{"formula": "monoclinic Y3Bi5Se12", "sg": "Pm", "xc": "r2SCAN", "calculated band gap [eV]": 1.29}
{"formula": "tetragonal Rb3Mn2As2Cl", "sg": "I4mm", "xc": "r2SCAN+rVV10", "calculated least direct gap [eV]": 0.55}
{"formula": "monoclinic AlHSe", "sg": "C2/c", "xc": "r2SCAN+rVV10", "volume [Å³ per atom]": 15.1}
{"formula": "cubic Rb2NaAuF6", "sg": "Fm-3m", "xc": "r2SCAN", "largest atomic moment [μB]": 1.02, "magnetisation [T]": 0.00, "lead of parallel spins over the best other order [meV per magnetic atom]": -6.1}
{"formula": "MnBO3", "sg": "C2/c", "xc": "PBE+U", "volume [Å³ per atom]": 9.6}
{"formula": "cubic rubidium trifluorocadmate", "xc": "HSE06", "calculated least direct gap [eV]": 7.00}
{"formula": "lacunar spinel GaMo4S8", "sg": "F-43m", "xc": "r2SCAN", "volume [Å³ per atom]": 18.1, "lab value": "volume = 17.77 Å³/atom (diffraction)"}
{"formula": "Li3SmTl4", "sg": "Cmcm", "xc": "r2SCAN", "remark": "4f moments left out", "net moment [μB per atom]": 0.00}